DFT results

Task: estimate the HSE result for Ga6Te5Se (space group P-62m).
Answer: theoretical least direct gap 1.34 eV and theoretical band gap with spin-orbit coupling 1.11 eV

Task: estimate the r²SCAN result for CdZn3In2Al2As4S4 (space group P1).
Answer: theoretical least direct gap 1.73 eV

Q: What does HSE give for monoclinic Ga2Mg3O8Sn (space group #10)?
A: The theoretical least direct gap is 4.01 eV, the theoretical band gap with spin-orbit coupling is 4.01 eV, the density is 4.90 g/cm³ and the energy above competing phases is 24 meV/atom.

Q: What does HSE give for rhombohedral BBiCK2O6 (space group #166)?
A: The theoretical least direct gap is 4.62 eV.

Task: estimate the HSE result for orthorhombic BCsP4Si3 (space group #57).
Answer: theoretical least direct gap 2.03 eV and theoretical band gap with spin-orbit coupling 1.92 eV

Q: What does HSE give for K2BiNbO6 (space group P23)?
A: The theoretical least direct gap is 3.39 eV and the theoretical band gap with spin-orbit coupling is 3.43 eV.

Q: What does HSE give for trigonal Al2Ni6O9 (space group #162)?
A: The theoretical least direct gap is 5.09 eV, the density is 5.87 g/cm³ and the energy above competing phases is 59 meV/atom.

Q: What does HSE give for Lu4Hf3O12 (space group P-1)?
A: The theoretical least direct gap is 6.14 eV and the theoretical band gap with spin-orbit coupling is 6.12 eV.

Q: What does HSE give for monoclinic F2O4SSn (space group #14)?
A: The theoretical least direct gap is 5.97 eV.

Q: What does HSE give for ZnGaAlTeSe3 (space group P1)?
A: The theoretical least direct gap is 2.37 eV and the theoretical band gap with spin-orbit coupling is 2.25 eV.

When GdS3Sc (Pnma) is measured, the band gap is 2.1 eV (optical band gap).
Task: estimate the HSE result for orthorhombic GdS3Sc (space group #62).
Answer: theoretical least direct gap 2.90 eV

Q: What does HSE give for monoclinic Ba2Bi3Mg2 (space group #12)?
A: The theoretical least direct gap is 0.53 eV.

Q: What does r²SCAN give for rhombohedral C4N2O2Ru (space group #166)?
A: The theoretical least direct gap is 2.85 eV.

Task: estimate the r²SCAN result for Al4Si3O12 (space group P21212).
Answer: theoretical least direct gap 6.02 eV

Task: estimate the HSE result for Ag2Al2Sn3GeS8 (space group P21).
Answer: theoretical least direct gap 2.65 eV and theoretical band gap with spin-orbit coupling 2.47 eV

Q: What does r²SCAN give for triclinic CaF9Sn2 (space group #1)?
A: The theoretical least direct gap is 4.30 eV.

Task: estimate the HSE result for monoclinic GaH2Na3O9P2 (space group #12).
Answer: theoretical least direct gap 6.11 eV

When BNbO4 (I41/amd) is measured, the density is 5.27 g/cm³ (zircon type, X-ray density).
Q: What does HSE give for schiavinatoite (BNbO4)?
A: The theoretical least direct gap is 4.33 eV, the theoretical band gap with spin-orbit coupling is 4.30 eV, the density is 5.29 g/cm³ and the energy above competing phases is -27 meV/atom.

Task: estimate the HSE result for ZnAl2P2S (space group Pmn21).
Answer: theoretical least direct gap 2.60 eV

Q: What does HSE give for rhombohedral GaNb7O12 (space group #146)?
A: The theoretical least direct gap is 1.73 eV.

Task: estimate the r2SCANh result for orthorhombic BO6Sc3 (space group #62).
Answer: theoretical least direct gap 5.99 eV, density 3.72 g/cm³ and energy above competing phases 33 meV/atom

Q: What does HSE give for Sc4C3 (space group I-43d)?
A: The theoretical least direct gap is 0.97 eV.

Task: estimate the HSE result for hexagonal LaNO4 (space group #190).
Answer: theoretical least direct gap 3.27 eV and theoretical band gap with spin-orbit coupling 3.13 eV

Task: estimate the HSE result for AgAlSi3O8 (space group P-1).
Answer: theoretical least direct gap 5.04 eV, theoretical band gap with spin-orbit coupling 4.86 eV, density 3.33 g/cm³ and energy above competing phases 0 meV/atom

Q: What does HSE give for rhombohedral B2O6Te (space group #148)?
A: The theoretical least direct gap is 5.44 eV and the theoretical band gap with spin-orbit coupling is 5.17 eV.

Q: What does HSE give for hexagonal BSe (space group #194)?
A: The theoretical least direct gap is 3.95 eV, the theoretical band gap with spin-orbit coupling is 3.22 eV, the density is 4.03 g/cm³ and the energy above competing phases is 35 meV/atom.

Experiment gives In2Se3 (phase not stated) a smallest direct gap of 1.42 eV (direct).
Task: estimate the r2SCAN+rVV10 result for In2Se3 (space group P31m).
Answer: theoretical least direct gap 0.44 eV

Task: estimate the r2SCANh result for monoclinic NbO4Ru (space group #14).
Answer: theoretical least direct gap 0.77 eV, density 6.58 g/cm³ and energy above competing phases 38 meV/atom

Q: What does HSE give for rhombohedral Hf3Li2Mg2N6 (space group #166)?
A: The theoretical least direct gap is 3.23 eV and the theoretical band gap with spin-orbit coupling is 2.30 eV.

Q: What does HSE give for orthorhombic HfLuO6Ta (space group #33)?
A: The theoretical least direct gap is 6.12 eV and the density is 9.51 g/cm³.

Task: estimate the HSE result for Hg11Cd15Te20Se6 (space group R3m).
Answer: theoretical least direct gap 0.73 eV

Q: What does HSE give for monoclinic Ag2GaInSe2Te2 (space group #5)?
A: The theoretical least direct gap is 1.15 eV.